Simulation summary

crystal; space group; case; experiment; functional; volume per atom [Å³ per atom]
CaAuGa3; I4mm, #107; -; -; r2SCAN; 19.8
EuZrS3; Pnma; -; volume 22.28 Å³/atom (296 K, diffraction); r2SCAN; 22.9
gadolinium ditelluride (GdTe2); P4/nmm, #129; -; -; r2SCAN; 29.8
K4PtTeSe4; Pmmm, #47; -; -; r2SCAN+rVV10; 28.4
AgAuIn2Se4; Pc, #7; -; -; r2SCAN+rVV10; 27.2
ZrTaB4; P6/mmm, #191; -; -; r2SCAN; 9.7
GdInCl6; R-3; -; -; r2SCAN; 26.9
LuFe8Co4; I4/mmm, #139; -; -; PBE; 12.6
Cs2TeS2; Cmc2_1, #36; -; -; PBE; 38.4
PtO2; P-31m; no spin; -; r2SCAN+rVV10; 10.6
Ag2MnCl4; P-3m1, #164; -; -; r2SCAN+U+rVV10; 23.7
SmPd2As2; I4/mmm, #139; -; -; r2SCAN; 18.8
lead bromide (PbBr2); Cmce, #64; -; PbBr2 (Pnma): volume 30.34 Å³/atom (diffraction); PBE; 42.6
YZrI6; P-1, #2; -; -; r2SCAN+rVV10; 39.6
GdNi3Al2; P6/mmm; -; -; r2SCAN; 14.8
CsYBeSe3; Cmcm, #63; -; -; HSE06; 29.4
NpPtB2; R-3m, #166; -; -; PBE; 16.1
Ra3Er4O9; R3; -; -; r2SCAN; 17.0
Rb2NaYF6; Fm-3m, #225; -; volume 17.59 Å³/atom (diffraction); PBE; 18.3
Fe2OF3; C2/m, #12; -; -; r2SCAN+U; 11.6
InAl3O6; R32; -; -; PBE; 9.8
MnWBr4; P1; -; -; r2SCAN+U+rVV10; 30.1
SmIn6Sb; Cmcm; -; -; r2SCAN; 27.3
Zr3W; Pm-3n, #223; -; -; PBE; 20.7
BaSiP2; C2/c; -; -; r2SCAN+rVV10; 26.3
SrReO3; R-3c, #167; -; -; r2SCAN; 12.5
Cs3HgI5; I4/mcm, #140; -; -; PBE; 52.7
Hg2MnF6; P4_2/mnm, #136; -; -; r2SCAN+U; 15.4
RbAlTiO4; I-4; -; -; r2SCAN; 18.5
Li2Ba3Cd2S6; R-3m, #166; -; -; r2SCAN+rVV10; 26.0
LiMn3CuP3; Pmn2_1, #31; -; -; r2SCAN; 16.6
MnBrCl; Pmn2_1, #31; -; -; r2SCAN+U; 24.9